DFT results

Crystal & Space group & Case & Functional & Remark & Result & expt. \\
\hline
Ta2NbSb & P42/mmc & - & HSE06 & - & calculated bandgap energy 0.00 eV & - \\
Mg2Pb3S3Se2 & R-3m, rhombohedral & - & r2SCAN & - & harmonic mean of the directional hole effective masses 0.267 m0 & - \\
CuNiRuTa & Pmmm, orthorhombic & -1.6% biaxial strain in the (001) plane & MS0 & - & average DOS within approximately ±0.2 eV of the Fermi level 0.203 states/eV per atom; mean Fermi speed 4.155 10⁵ m/s; strain energy E_s 10.21 meV/atom; average of the two in-plane principal stresses (tension taken as positive) -7.945 GPa & - \\
L21 Co2FeGe & - & - & MACE-MPA-0 (machine-learned potential) & without LO-TO splitting & ω_max(Γ) 219 cm^-1 & - \\
Ag3NO3S & R3c, rhombohedral & - & r2SCAN+rVV10 & - & volume 13.7 Å^3/atom & Ag3NO3S (P213): volume = 15.58 Å³/atom (diffraction) \\
CsHKP & P3m1, trigonal & - & LDA & doubtful: it relaxed to a cell whose proportions differ from the given one's by over 8% & frequency of the lowest Γ-point optical mode (negative values denote imaginary frequencies) 69.09 cm^-1 & - \\
GaNiSn & F-43m, cubic & - & HSE03 & - & average DOS within approximately ±0.2 eV of the Fermi level 0.271 states/eV per atom; mean Fermi speed 12.08 10⁵ m/s & - \\
Mo2Ru4Si5Ti & I4/mmm, tetragonal & - & r2SCAN & - & volume 13.1 Å^3/atom & - \\
LiAuH2 & R-3m & -1% uniaxial strain along [11-20] & vdW-DF2 & - & strain energy E_s 0.192 meV/atom; stress along the uniaxial loading direction (positive for tension) -0.346 GPa & - \\
Na2RbPS4 & I-42m & - & RPA@r2SCAN & - & E_f -1.19 eV per atom & - \\
Al3CoCuNi & Amm2, orthorhombic & - & PBEsol & - & average DOS within approximately ±0.2 eV of the Fermi level 0.482 states/eV per atom; Hill-averaged shear modulus G_H 64.45 GPa; Young's modulus (Voigt–Reuss–Hill average) 168.9 GPa; directionally averaged bare plasma frequency 5.099 eV; (ρλ)_avg over directions 10.45 10⁻¹⁶ Ω m²; Poisson's ratio (Voigt–Reuss–Hill average) 0.310 & - \\
AsGaOZn & Pca2_1, orthorhombic & - & HSE06 & - & calculated bandgap energy 1.09 eV & - \\